Mg2Cd (space group Fm-3m); GGA-PBEsol; near-Fermi-level density of states (DOS, window half-width ≈ 0.2 eV): 0.480 states/eV per atom; average Fermi velocity: 9.613 10⁵ m/s
BaSr2Hf3O9 (space group P-3m1); mBJ; CBM effective mass: 0.56 mₑ
CuInAsCl (space group R3m); r2SCAN+D3(BJ) (remark: doubtful: it includes the strain energy of another functional's geometry); heat of formation: -0.17 eV/atom
Ag5AuSn2 (space group Pm); r²SCAN; volume: 18.8 Å³/atom
TiSiN2O (space group Cc); GGA-PBE; D_calc: 2.768 g/cm^3; avg. NN distance r_NN: 1.719 Å; a: 9.607 Å; unit-cell edge length b: 5.845 Å; cell length c: 5.127 Å; lattice angle β of the conventional cell: 90.07 degrees
anti-CdI2-type Ti2O (space group P-3m1), at 4 GPa; GGA-PBE; near-Fermi-level density of states (DOS, window half-width ≈ 0.2 eV): 0.356 states/eV per atom; average Fermi velocity: 3.824 10⁵ m/s
ordered Ga0.5Al0.5As0.5Sb0.5 (space group R3m); optB86b-vdW; heat of formation: -0.21 eV/atom
K3CuFeO4 (space group Cmcm); PBE+U; magnetization M: 0.44 μ_B/atom
Sr2GaNbN4 (space group P4mm); GGA-PBE (remark: doubtful: it includes the strain energy of another functional's geometry); heat of formation: -0.75 eV/atom
TiO2 (space group P41212), 6 GPa; LDA; D_calc: 4.117 g/cm^3; avg. NN distance r_NN: 1.901 Å; ⟨d⟩ from the Ti site to its 4 NNs: 1.901 Å [measured: TiO2 (rutile, P42/mnm) at ambient pressure: density 4.24 g/cm³ (specific gravity)]
HfZr2NbO8 (space group C222); GGA-PBEsol; heat of formation: -3.27 eV/atom
TaSi3Ge4 (space group P-43m); GGA-PBEsol; near-Fermi-level density of states (DOS, window half-width ≈ 0.2 eV): 0.438 states/eV per atom
NaBiTe2 (space group I41/amd); LAK (remark: doubtful: it includes the strain energy of another functional's geometry); heat of formation: -0.49 eV/atom
simple cubic Si; PET-OMat-S (machine-learned potential); volume: 16.1 Å³/atom [measured: Si (Fd-3m): volume 20.02 Å³/atom (300 K, diffraction)]
WSSe (space group P-6m2), (0001) biaxial strain, ε = -2%; vdW-DF-cx; CBM effective mass: 0.43 mₑ
rock-salt TiN; PET-OMat-S (machine-learned potential); bulk modulus K: 278 GPa [measured: bulk modulus 270 GPa (polycrystal, 298 K)]